First-principles data

Within DFT-r2SCAN, Ru2GeSi (P4/mmm) (-2% biaxial strain in the (110) plane) is found to have a mean atomic volume of 12.8 Å³/atom.
Within DFT-PBE, bromargyrite (AgBr) (at 6 GPa) is found to have a mean atomic volume of 22.3 Å³/atom. In the lab, AgBr (Fm-3m) at ambient pressure shows a volume of 24.04 Å³/atom (diffraction).